Simulation summary

| Formula | Symmetry | System | Method | Remark | Result | experimental value |
|---|---|---|---|---|---|---|
| CoNi | Pnma, #62 | - | HSEsol | doubtful: it relaxed to a cell whose proportions differ from the given one's by over 8% | density of states within about 0.2 eV of the Fermi level 0.463 states/eV per atom; spin polarisation near the Fermi level -54.04 %; largest spin moment on one atom 2.156 μB | CoNi (alloy, Fm-3m): ordered moment 1.8 μB (for Co, neutron diffuse scattering) |
| Sr3Al2Ge2 | Immm, #71 | under biaxial strain of -2.25% in the (100) plane, other dimensions fixed | DFT-LDA | - | density of states within about 0.2 eV of the Fermi level 0.294 states/eV per atom | - |
| MoCuAl2 | P4/mmm | -2.4% biaxial strain in the (100) plane | DFT (PBEsol) | - | density of states within about 0.2 eV of the Fermi level 0.606 states/eV per atom; mean Fermi velocity 3.599 10⁵ m/s; energy relative to the unstrained cell 11.76 meV/atom; mean in-plane stress, positive in tension -6.068 GPa | - |
| Ni6AgAu | P4/mmm | no spin | rVV10+SOC | - | density of states within about 0.2 eV of the Fermi level 2.321 states/eV per atom | - |
| V4TiC5 | R-3m, #166 | 6 GPa | DFT-LDA | - | density of states within about 0.2 eV of the Fermi level 0.423 states/eV per atom | - |
| RuMo4Ni | P3m1, #156 | 10 GPa | r2SCAN meta-GGA | - | density of states within about 0.2 eV of the Fermi level 0.859 states/eV per atom | - |
| LaCuO3 | R-3c | -0.5% biaxial strain in the (0001) plane | v2-sregTM | - | density of states within about 0.2 eV of the Fermi level 0.257 states/eV per atom | - |
| Ta2Mo5 | C2/m | - | r2SCAN+rVV10 | - | density of states within about 0.2 eV of the Fermi level 0.474 states/eV per atom | - |